First-principles data

r2SCAN+rVV10 run on D019 WIr3 (P63/mmc) (remark: doubtful) finished: DOS near EF (about ±0.2 eV) = 0.595 states/eV per atom
optB86b-vdW run on Cd3Pt4Li (I4/mmm), on the lattice of Cd3Pt4In finished: DOS near EF (about ±0.2 eV) = 0.320 states/eV per atom
r2SCAN meta-GGA run on NiCa2N2 (C2/m) finished: DOS near EF (about ±0.2 eV) = 0.247 states/eV per atom
r2SCAN meta-GGA run on α-ThSi2-type lanthanum digermanide finished: DOS near EF (about ±0.2 eV) = 0.371 states/eV per atom
HISS run on Ti3Zr3Ge2As (P-62m), +1% (0001) biaxial strain finished: DOS near EF (about ±0.2 eV) = 0.245 states/eV per atom, strain energy per atom = 3.345 meV/atom, direction-averaged in-plane stress σip (positive for tension) = 2.734 GPa
r2SCAN meta-GGA run on Ni6SiSb (P4/mmm) finished: DOS near EF (about ±0.2 eV) = 0.533 states/eV per atom
DFT-LDA run on Ni3SnN (Pm-3m), -1.5% biaxial strain in the (111) plane finished: DOS near EF (about ±0.2 eV) = 0.746 states/eV per atom
HISS run on inverse Heusler Fe2CoSi (F-43m), +1.5% biaxial strain in the (001) plane, other dimensions held (remark: doubtful: the run may have ended in a false, metastable or unconverged electronic or spin state) finished: DOS near EF (about ±0.2 eV) = 0.494 states/eV per atom, electron spin polarization in an energy window around EF = -55.41 %, highest spin moment of any atom = 3.159 μB, strain energy per atom = 4.935 meV/atom, direction-averaged in-plane stress σip (positive for tension) = 3.148 GPa
HSE12s run on Ga4BP4Sb (R3m), at 6 GPa finished: DOS near EF (about ±0.2 eV) = 0.085 states/eV per atom
BEEF-vdW run on AlPt6Sc (P4/mmm) finished: DOS near EF (about ±0.2 eV) = 0.679 states/eV per atom
r2SCAN meta-GGA run on MgSrBa (Imma), lattice fixed to that of BaCaMg finished: DOS near EF (about ±0.2 eV) = 1.354 states/eV per atom, Drude plasma energy ħω_p averaged over directions = 2.570 eV, ρ0λ averaged over transport directions = 22.72 10⁻¹⁶ Ω m²
BLYP run on GaTa2 (I4/mmm) finished: DOS near EF (about ±0.2 eV) = 0.822 states/eV per atom, mean carrier speed at the Fermi energy = 3.135 10⁵ m/s
HISS run on GaPt2Ag4Si (P-6m2), lattice fixed to that of Mg4Pt2GaSi finished: DOS near EF (about ±0.2 eV) = 0.353 states/eV per atom
HSE06 hybrid DFT run on Ti4Si3Pt (Cmmm), lattice fixed to that of Ti4Si3Ge finished: DOS near EF (about ±0.2 eV) = 0.612 states/eV per atom
AM05 run on copper, [001]–[110] shear strain: +3.6% finished: DOS near EF (about ±0.2 eV) = 0.296 states/eV per atom, mean carrier speed at the Fermi energy = 10.97 10⁵ m/s, Drude plasma energy ħω_p averaged over directions = 9.152 eV, ρ0λ averaged over transport directions = 6.494 10⁻¹⁶ Ω m², strain energy per atom = 4.282 meV/atom, τ = 3.384 GPa [lab value: unstrained Cu (Fm-3m): plasma energy 9.3 eV (bulk)]
r2SCAN meta-GGA run on V2TiZrSi2 (P4mm) finished: DOS near EF (about ±0.2 eV) = 0.484 states/eV per atom
r2SCAN-L run on RuPdCaSi2 (I-4m2) finished: DOS near EF (about ±0.2 eV) = 0.353 states/eV per atom
r2SCAN+SOC run on PtRu (P4/mmm), lattice fixed to that of FePt finished: DOS near EF (about ±0.2 eV) = 1.260 states/eV per atom
vdW-DF3-opt1 run on CaAlF6 (Fm-3m), -0.75% uniaxial strain along [111] finished: DOS near EF (about ±0.2 eV) = 1.356 states/eV per atom, strain energy per atom = 0.049 meV/atom, axial stress under uniaxial loading (tensile positive) = -0.131 GPa
DFT (PBEsol) run on Al3NiW2 (R-3m), lattice fixed to that of Ta2NiAl3 finished: DOS near EF (about ±0.2 eV) = 0.445 states/eV per atom
r2SCAN+D3(BJ)-ATM run on AgSc3Mg2 (P4/mmm) finished: DOS near EF (about ±0.2 eV) = 0.868 states/eV per atom
AM05 run on WTaGeSi3 (P4mm), (100) plane strained biaxially by +1.6%, remaining dimensions unchanged finished: DOS near EF (about ±0.2 eV) = 0.243 states/eV per atom
HSE06 hybrid DFT run on aluminum (I4/mmm) finished: DOS near EF (about ±0.2 eV) = 0.366 states/eV per atom
r2SCAN meta-GGA run on Y3Ru2Pt (P4/mmm), on the lattice of Y3Ru2Ni finished: DOS near EF (about ±0.2 eV) = 0.359 states/eV per atom, Drude plasma energy ħω_p averaged over directions = 4.771 eV, intraband plasma frequency ωp (E ∥ c) = 5.464 eV, ρ0λ averaged over transport directions = 15.66 10⁻¹⁶ Ω m², ρ0λ within the basal plane = 17.56 10⁻¹⁶ Ω m², ρ0 × λ (∥ c) = 12.88 10⁻¹⁶ Ω m²
r2SCAN meta-GGA run on L10 PtCo (P4/mmm) finished: DOS near EF (about ±0.2 eV) = 0.756 states/eV per atom, mean carrier speed at the Fermi energy = 4.587 10⁵ m/s, electron spin polarization in an energy window around EF = -61.32 %, highest spin moment of any atom = 2.159 μB [lab value: ordered moment 1.7 μB (for Co, on a powder)]
WC run on GaHf2C (R-3m) finished: DOS near EF (about ±0.2 eV) = 0.285 states/eV per atom, mean carrier speed at the Fermi energy = 6.263 10⁵ m/s
r2SCAN meta-GGA run on Ag4SnSb (P4/mmm) (remark: doubtful) finished: DOS near EF (about ±0.2 eV) = 0.334 states/eV per atom
MS2 run on iron disilicide (Fm-3m), +1.2% (001) biaxial strain finished: DOS near EF (about ±0.2 eV) = 0.896 states/eV per atom, mean carrier speed at the Fermi energy = 4.075 10⁵ m/s, strain energy per atom = 0.686 meV/atom, direction-averaged in-plane stress σip (positive for tension) = 1.425 GPa
r2SCAN meta-GGA run on In2Pd2Sc (P-3m1) finished: DOS near EF (about ±0.2 eV) = 0.344 states/eV per atom, Drude plasma energy ħω_p averaged over directions = 4.736 eV, free-carrier plasma energy in the ab plane = 4.102 eV, intraband plasma frequency ωp (E ∥ c) = 5.800 eV, ρ0λ averaged over transport directions = 16.96 10⁻¹⁶ Ω m², ρ0λ within the basal plane = 23.04 10⁻¹⁶ Ω m²
DFT (PBEsol) run on La4CuIn (P4/mmm) (remark: doubtful) finished: DOS near EF (about ±0.2 eV) = 1.340 states/eV per atom
HSE06 hybrid DFT run on In4Rh3 (R-3m) finished: DOS near EF (about ±0.2 eV) = 0.385 states/eV per atom
TM run on ZnAuCuZr (F-43m) finished: DOS near EF (about ±0.2 eV) = 0.367 states/eV per atom, mean carrier speed at the Fermi energy = 5.217 10⁵ m/s